LDA predicts that cubic HfO2 (space group Fm-3m) has a V/N of 10.3 Å3/atom. When it is measured, the volume is 11.15 Å³/atom (diffraction). r²SCAN predicts that Cu3Mn (space group Pmmm) (remark: not the ground state) has a density of states within about 0.2 eV of the Fermi energy of 0.411 states/eV per atom, an average Fermi velocity of 6.246 10⁵ m/s, a spin polarization ratio near the Fermi energy of -32.10 % and a maximum atom-resolved spin moment of 3.846 μ_B. SevenNet-l3i5 (machine-learned potential) predicts that cubic CsLiMoO4 has a G_VRH of 10.96 GPa, a Young's modulus E in the Hill approximation of 29.49 GPa, an elastic modulus C11 of 39.41 GPa, an elastic modulus C12 of 28.12 GPa, an elastic modulus C44 of 17.04 GPa and a Poisson's ratio from the Hill-averaged bulk and shear moduli of 0.346. LDA (VWN) predicts that Au2Cu2InAl (space group P-6m2) has a density of states at the Fermi energy of 0.203 states/eV per atom.